DFT results

HSE06@PBE predicts that tetragonal ordered Sn0.125Ge0.125Si0.75 (P-42m) (+0.75% [110] uniaxial strain) has a theoretical band gap of 0.7 eV. rev-vdW-DF2 gives a 2D sheet of ordered W0.5Mo0.5Te2 a CBM depth below vacuum of 3.9 eV. GGA-PBE predicts that cuprite-type silver(I) oxide has an E_f of -0.1 eV/atom. In the lab, it shows a formation enthalpy of -31 kJ/mol (cubic, 298 K). GW (G0W0 from PBE) gives CuAu-ordered GaP0.5As0.5 a theoretical band gap of 1.7 eV. In experiments on GaP0.5As0.5 (alloy, F-43m), the band gap is 2.0 eV (300 K). PBE+D3(BJ) gives monoclinic ordered W0.25Mo0.75S1.5Se0.5 (Pm) (-1% [010] uniaxial strain) a directionally averaged hole effective mass (harmonic mean) of 0.775 m_e, a strain energy of 1.319 meV atom⁻¹ and a uniaxial stress (tension positive) of -2.200 GPa. GGA-PBE gives orthorhombic indium(III) oxide (Pbcn) (remark: doubtful: it includes the strain energy of another functional's geometry) a relative total energy (Ia-3 phase taken as zero) of 50.04 meV atom⁻¹. MACE-MPA-0 (machine-learned potential) gives hexagonal PbGaLa (P6_3/mmc) a bulk elastic modulus of 51 GPa. rigid-ion Morse (force field) predicts that MgFe2O4 (I41/amd) (+2.4% biaxial strain in the (100) plane, other dimensions held) (remark: doubtful) has a strain energy of 14.61 meV atom⁻¹ and a half-trace of the in-plane stress tensor (compression negative) of 8.971 GPa.